Benchmark for zinc-blende AlSb

### Density
| source | value | notes |
|---|---|---|
| DFT (PBE) | 4.096 g/cm³ | calculated |
| r2SCANh | 4.22 g/cm³ | calculated |
| r2SCAN meta-GGA | 4.19 g/cm³ | calculated |
| HSEsol | 4.29 g/cm³ | calculated |
| HSE06 hybrid DFT | 4.2 g/cm³ | calculated |
| r2SCAN+rVV10 | 4.23 g/cm³ | calculated |
| r2SCAN+D4 | 4.23 g/cm³ | calculated |
| HSE06+D3 | 4.38 g/cm³ | calculated |
| DFT (PBEsol) | 4.228 g/cm³ | calculated |
| DFT-LDA | 4.29 g/cm³ | calculated |
| measured | 4.18 g/cm³ | solid at its melting point |
| measured | 4.22 g/cm³ | zincblende |

### Static dielectric constant
| source | value | notes |
|---|---|---|
| HSE06+D3 | 10.9 | calculated |
| DFT-LDA | 13.09 | calculated |
| RPBE | 13.3 | calculated |
| HSE06 hybrid DFT | 11.3 | calculated |
| DFT (PBE) | 13.4 | calculated |
| DFT (PBEsol) | 13.25 | calculated |
| BLYP | 13.9 | calculated |
| r2SCANh | 11 | calculated |
| r2SCAN+D3 | 11.4 | calculated |
| r2SCAN+D4 | 11.4 | calculated |
| revPBE | 13.3 | calculated |
| HSEsol | 11.3 | calculated |
| PBE0 | 11 | calculated |
| r2SCAN meta-GGA | 11.53 | calculated |
| measured | 11 | 300 K |
| measured | 11.5 | - |
| measured | 12.04 | - |
| measured | 11.21 | cubic |

### Highest zone-center phonon (calculated without LO-TO splitting)
| source | value | notes |
|---|---|---|
| MS2 | 323 cm⁻¹ | calculated |
| WC | 317.5 cm⁻¹ | calculated |
| PBE0 | 321 cm⁻¹ | calculated |
| r2SCAN+D4 | 318 cm⁻¹ | calculated |
| HSE06 hybrid DFT | 319.2 cm⁻¹ | calculated |
| DFT (PBEsol) | 312 cm⁻¹ | calculated |
| DFT (PBE) | 304.2 cm⁻¹ | calculated |
| r2SCAN0 | 324 cm⁻¹ | calculated |
| PW91 | 304.9 cm⁻¹ | calculated |
| RPBE+D4 | 323.9 cm⁻¹ | calculated |
| BEEF-vdW | 303 cm⁻¹ | calculated |
| r2SCAN meta-GGA | 314.1 cm⁻¹ | calculated |
| DFT-LDA | 316.1 cm⁻¹ | calculated |
| r2SCAN+rVV10 | 317 cm⁻¹ | calculated |
| measured | 319 cm⁻¹ | infrared reststrahlen reflectivity |